Calculated properties

compound & space group & case & theory & calculated band gap [eV] & measured \\
\hline
rhombohedral AlGa$_{4}$N$_{4}$P & R3m, No. 160 & - & BLYP & 0.0 & - \\
rhombohedral Cu$_{3}$InO$_{2}$ & R$\bar{3}$m, No. 166 & 5 GPa & HSE12s+SOC & 0.0 & - \\
Al3InS6 & R3 & - & DD-PBE0 & 3.1 & - \\
trigonal Pt$_{2}$TaSSe$_{5}$ & P3m1, No. 156 & 3 GPa & rVV10 & 0.0 & - \\
orthorhombic Sb$_{2}$SiO$_{5}$ & Cmc2$_{1}$, No. 36 & - & evGW0@r2SCAN & 4.2 & - \\
trigonal Ta$_{2}$Nb$_{2}$CN$_{3}$ & P3m1, No. 156 & - & DFT-PBEsol & 0.0 & - \\
tetragonal TaKN$_{2}$ & I$\bar{4}$2d, No. 122 & - & DD-r2SCANH & 4.2 & TaKN2 (Pbca): band gap = 2.5 eV (powder, diffuse reflectance) \\
wurtzite magnesium selenide & - & - & PBEsol+SOC & 2.4 & MgSe (zinc blende, F-43m): band gap = 4.05 eV (300 K) \\
monoclinic GaAlP$_{2}$O$_{8}$ & C2, No. 5 & - & DFT-HSE06 & 6.9 & - \\
tetragonal Zn$_{3}$Be$_{2}$S$_{4}$Se & I$\bar{4}$m2, No. 119 & [100], [001] shear strain component = +3.6% & r2SCAN+D3(BJ)-ATM & 3.3 & - \\
tetragonal W$_{5}$HfTa$_{2}$ & P$\bar{4}$m2, No. 115 & - & DFT-HSE06 & 0.0 & - \\
orthorhombic BiLi$_{2}$Rb & Pmmn, No. 59 & constrained to the CsLi$_{2}$Bi lattice & DFT-HSE06 & 0.5 & - \\
ScPtCo2 & P4/mmm & at 10 GPa & DFT-HSE06 & 0.0 & - \\
rhombohedral Al$_{4}$Ga$_{3}$P$_{7}$ & R3m, No. 160 & - & HISS+SOC & 2.4 & - \\
tetragonal AgNbHf & P4/nmm, No. 129 & - & SCAN & 0.0 & - \\
trigonal ordered In$_{0.5}$Al$_{0.5}$Sb & P3m1, No. 156 & (11$\bar{2}$0) biaxial strain, ε = +3% & DFT-HSE06 & 0.4 & - \\
tetragonal AuTi$_{2}$Hf & P4/mmm, No. 123 & - & HISS & 0.0 & - \\
rhombohedral HfBi$_{2}$CaO$_{6}$ & R3, No. 146 & (0001) biaxial strain, ε = -2.4% & GW (G0W0@r2SCAN) & 4.4 & - \\
InAl2P2As & I-4m2 & on the lattice of GaAl2P2As & DFT-r2SCAN & 1.7 & - \\
AlRhNiZn & Imm2 & - & HISS & 0.0 & - \\
rhombohedral NbAg$_{3}$S$_{3}$Se & R3m, No. 160 & - & DFT-r2SCAN & 1.8 & - \\
trigonal silicon carbide & P3m1, No. 156 & +3% equibiaxial strain in (11$\bar{2}$0), other strain components zero & HSEsol & 2.4 & unstrained SiC (α, P63mc): band gap = 3.02 eV (indirect) \\
TiCo2Ge & Fm-3m & - & MS2 & 0.0 & - \\
tetragonal Zn$_{3}$YCa$_{2}$ & P4/mmm, No. 123 & - & DFT-r2SCAN & 0.0 & - \\